Calculated properties

PET-OMat-S+D3(BJ) (machine-learned potential) predicts that an isolated sheet of InTe [P63/mmc] (1 layer) has an energy of formation of -0.2 eV per atom. PET-OMat-S (machine-learned potential) gives Sn2GeSi5 [Amm2] an energy of formation of 0.1 eV per atom. PBE predicts that Al5In3Ga4As12 [P1] has an energy of formation of -0.4 eV per atom. PBE+D3(BJ) gives SnGe3 [C2/m] (remark: doubtful: it includes the strain energy of another functional's geometry) an energy of formation of 0.1 eV per atom. LDA predicts that InGa4P5 [R3m] (remark: doubtful: it includes the strain energy of another functional's geometry) has an energy of formation of -0.3 eV per atom. PBEsol gives Ru2Rh4CoPtAl8 [I4mm] an energy of formation of -0.9 eV per atom. PET-MAD-S 1.6 (machine-learned potential) gives YSn3 [Pm-3m] an energy of formation of -0.4 eV per atom. Experiment gives it a formation enthalpy of -209.2 kJ/mol (calorimetry). PBE+D3(BJ) gives a sheet of MoSTe [P63mc] (1 layer) an energy of formation of -0.5 eV per atom. LDA gives rock salt ZrN (remark: doubtful: it includes the strain energy of another functional's geometry) an energy of formation of -2.4 eV per atom. In experiments on it, the formation enthalpy is -366 kJ/mol (cubic). LDA gives an isolated sheet of Y2GeI2 [R-3m] (1 layer) (remark: doubtful: it includes the strain energy of another functional's geometry) an energy of formation of -1.5 eV per atom. SevenNet-0 (machine-learned potential) predicts that δ1-MoN has an energy of formation of -0.4 eV per atom. As measured, MoN (phase not stated) has a formation enthalpy of -70 kJ/mol. PBEsol predicts that Mg3SSe2 [I-4m2] has an energy of formation of -1.3 eV per atom. vdW-DF-cx predicts that ZrPtSe2Te2 [Pm] (remark: doubtful: it includes the strain energy of another functional's geometry) has an energy of formation of -0.7 eV per atom. r2SCAN+D3(BJ)-ATM gives Mg4Zn3O7 [C2/m] an energy of formation of -2.4 eV per atom. PBEsol predicts that coloradoite (HgTe) has an energy of formation of -0.1 eV per atom. In experiments on HgTe (F-43m), the formation enthalpy is -32.2 kJ/mol, or -0.167 eV/atom (cubic, 298 K). PBEsol gives PtCu3 [Pm-3m] (remark: doubtful: it includes the strain energy of another functional's geometry) an energy of formation of -0.1 eV per atom. Experiment gives it a formation enthalpy of -43.19 kJ/mol (powder, direct synthesis calorimetry). PBE predicts that InGaAsSb [R3m] has an energy of formation of -0.1 eV per atom. PBE gives WMoS4 [C2/m] (remark: doubtful: it includes the strain energy of another functional's geometry) an energy of formation of -0.9 eV per atom. PBEsol predicts that SnSi2CGe2 [Imm2] has an energy of formation of 0.4 eV per atom. PBEsol gives BaSc2ZrO6 [Pmc21] an energy of formation of -3.4 eV per atom. PET-OMat-S (machine-learned potential) gives fluorite-type LuH2 [Fm-3m] an energy of formation of -0.7 eV per atom. In the lab, it shows a formation enthalpy of -49.5 kcal/mol (from dissociation pressures). PBEsol predicts that Al4As2PSb [Pm] has an energy of formation of -0.3 eV per atom. LDA gives In3Sn [I4/mmm] (remark: doubtful: it includes the strain energy of another functional's geometry) an energy of formation of 0.1 eV per atom. PBE predicts that cubic GaP has an energy of formation of -0.4 eV per atom. Measurements on it find a formation enthalpy of -100.2 kJ/mol (zincblende, 298 K). PET-OMat-S (machine-learned potential) predicts that Cd2Zn3S4Se [R3m] has an energy of formation of -0.7 eV per atom. MS2 gives KH2OCl3 [Pc] (remark: doubtful: it includes the strain energy of another functional's geometry) an energy of formation of -1.0 eV per atom. PET-OMat-S (machine-learned potential) gives Si4C [I-4m2] an energy of formation of 0.2 eV per atom. PBE gives YB6 [Pm-3m] an energy of formation of -0.4 eV per atom. r²SCAN gives Li2TaNbO6 [R3] an energy of formation of -2.9 eV per atom. PBE+D3(BJ) predicts that Li5Al4 [P-3m1] (remark: doubtful: it includes the strain energy of another functional's geometry) has an energy of formation of -0.2 eV per atom. PBE+D3(BJ) predicts that NaLiBaCa5N2 [Amm2] (remark: doubtful: it includes the strain energy of another functional's geometry) has an energy of formation of -0.4 eV per atom. r2SCAN+rVV10 predicts that TiIrSi2 [P21/m] (remark: doubtful: it includes the strain energy of another functional's geometry) has an energy of formation of -0.6 eV per atom.